With PBEsol, we obtain for MnGe4S5 (space group I4) (spins alternating (101) planes) a maximum atom-resolved spin moment of 4.132 μB and an energy referenced to the solution from a ferromagnetic initial guess of -64.38 meV per Mn atom.
Calculations on cubic inverse perovskite Ca3GeO with HSE06 yield a computed bandgap energy of 0.5 eV. Experimentally, Ca3GeO (Imma) has an optical gap of 0.8 eV (from a Tauc plot for a direct gap, at room temperature, by diffuse reflectance, on a pressed powder).
Calculations on TiZrGe (space group P-62m) (P = 15 GPa) with r²SCAN yield a length of lattice vector a of 7.112 Å, a c lattice constant of 3.479 Å, a ρ_calc of 6.921 g/cm3, an average distance from each atom to its closest neighbor of 2.659 Å, a minimum first-shell coordination distance d_min of Zr of 2.579 Å and a maximum distance from Zr to its first-shell neighbors of 2.635 Å.
Calculations on K3Rb2AuO2Te (space group P-4m2) with HISS yield a conduction-band effective mass of 0.89 m₀.